LaRu4Sb12 (Im-3): calculated and measured properties

### Band gap
| source | value | notes |
|---|---|---|
| DFT (r2SCAN) | 0.00 eV | calculated |
| r2SCAN+rVV10 | 0.00 eV | calculated |
| rev-vdW-DF2 | 0.00 eV | calculated |
| DFT-PBEsol | 0.00 eV | calculated |
| WC | 0.00 eV | calculated |
| DFT-PBE | 0.00 eV | calculated |
| experiment | 0 eV | filled skutterudite, a metal, no gap |

### Bulk modulus
| source | value | notes |
|---|---|---|
| HSEsol | 119 GPa | calculated |
| DFT-PBE | 94.7 GPa | calculated |
| PBE0 | 112 GPa | calculated |
| r2SCAN+rVV10 | 108 GPa | calculated |
| SCAN | 108 GPa | calculated |
| r2SCANh | 109 GPa | calculated |
| DFT (LDA) | 113 GPa | calculated |
| DFT (r2SCAN) | 104 GPa | calculated |
| DFT-PBEsol | 107 GPa | calculated |
| optB88-vdW | 93.2 GPa | calculated |
| PBE+D3 | 106 GPa | calculated |
| B3LYP | 92.8 GPa | calculated |
| rev-vdW-DF2 | 97.9 GPa | calculated |
| PET-OMat, Reuss's bound at 300 K, on a structure that the potential relaxed and DFT didn't | 86.1 GPa | calculated |
| experiment | 98 GPa | - |

### C11
| source | value | notes |
|---|---|---|
| BLYP | 154 GPa | calculated |
| DFT-PBEsol | 211 GPa | calculated |
| PBE0 | 225 GPa | calculated |
| B3LYP | 189 GPa | calculated |
| rev-vdW-DF2 | 196 GPa | calculated |
| optB86b-vdW | 199 GPa | calculated |
| hybrid DFT (HSE06) | 222 GPa | calculated |
| DFT (r2SCAN) | 208 GPa | calculated |
| DFT-PBE | 188 GPa | calculated |
| PBE+D3 | 209 GPa | calculated |
| r2SCAN+rVV10 | 216 GPa | calculated |
| DFT (LDA) | 221 GPa | calculated |
| revPBE+D3 | 219 GPa | calculated |
| SCAN | 215 GPa | calculated |
| experiment | 167.6 GPa | single crystal, 77 K, ultrasound |

### Debye temperature
| source | value | notes |
|---|---|---|
| DFT (r2SCAN) | 302 K | calculated |
| experiment | 275 K | single crystal, calorimetric, relaxation calorimetry |

### Lattice constant a
| source | value | notes |
|---|---|---|
| vdW-DF2 | 9.733 Å | calculated |
| DFT (r2SCAN) | 9.337 Å | calculated |
| PBE0 | 9.267 Å | calculated |
| rVV10 | 9.501 Å | calculated |
| DFT (LDA) | 9.206 Å | calculated |
| BEEF-vdW | 9.452 Å | calculated |
| hybrid DFT (HSE06) | 9.271 Å | calculated |
| optB86b-vdW | 9.339 Å | calculated |
| HSE06+D3 | 9.133 Å | calculated |
| DFT-PBEsol | 9.267 Å | calculated |
| RPBE | 9.455 Å | calculated |
| DFT-PBE | 9.392 Å | calculated |
| r2SCAN+D4 | 9.304 Å | calculated |
| PBE+D3 | 9.278 Å | calculated |
| experiment | 9.27 Å | filled skutterudite |
| experiment | 9.278 Å | filled skutterudite |
| experiment | 9.274 Å | filled skutterudite, Sb flux grown |